Simulation summary

HSE06@PBE run on AgSbF4 (Cmmm) finished: calculated min. direct gap = 3.609 eV
PBE+D3(BJ) run on SnSSe (Cm), biaxially strained by +1.6% in the (001) plane finished: maximum first-shell S–neighbour separation r_max = 2.639 Å, εzz (z normal to the (001) plane) = -1.758 %
SevenNet-0 (machine-learned potential) run on Nb2CN (R-3m), biaxially strained by +1% in the (10-10) plane finished: cell volume per atom = 11.4 Å³/atom
PBEsol run on Cr2SeTe (P4mm) finished: net magnetic moment μ = 0.18 μ_B/atom
LDA run on YScInAlO6 (R3), uniaxial strain ε = -1.5% along [1-100] finished: calculated min. direct gap = 3.741 eV
PET-OMAD-S (machine-learned potential) run on In3GaAs2Sb2 (R3m) finished: cell volume per atom = 29.9 Å³/atom
PET-MAD-S 1.6 (machine-learned potential) run on cuprite (cuprous oxide) finished: lowest optical phonon frequency at Γ (imaginary shown as negative) = 64.62 1/cm
HSE06@PBE run on alpha-Si3N4 (P31c), -2.4% biaxial strain in the (10-10) plane, other dimensions held finished: calculated band-gap energy = 5.99 eV [lab value: unstrained Si3N4 (P31c): optical gap = 5.6 eV (powder, diffuse reflectance edge)]
PBEsol+D3 run on Lu3CuS3Te2 (P-62m), biaxially strained by -1.5% in the (10-10) plane (remark: doubtful) finished: electron effective mass = 0.60 m_0
PBE+rVV10L run on Zr3GeO8 (C2/m), constrained to the Sn3GeO8 lattice finished: calculated band-gap energy = 2.34 eV
PBEsol run on Sc2GaAlO6 (P-6m2) finished: static relative permittivity = 21.7
PBE run on W2SSe3 (P-6m2) (remark: doubtful: it includes the strain energy of another functional's geometry) finished: ΔHf = -0.56 eV per atom
r2SCAN run on MgZnSSe (P3m1), +2% biaxial strain in the (0001) plane finished: cell volume per atom = 23.3 Å³/atom
PBEsol run on YSc (P-6m2), +2.4% biaxial strain in the (0001) plane, other dimensions held finished: lowest optical phonon frequency at Γ (imaginary shown as negative) = 115.5 1/cm
r2SCAN run on FeSb (Cmcm) finished: average DOS within approximately ±0.4 eV of the Fermi level = 0.714 states/eV per atom, largest local magnetic moment (spin contribution) = 2.149 μB
PBEsol run on Cd6S5Se (P3m1) finished: cell volume per atom = 25.3 Å³/atom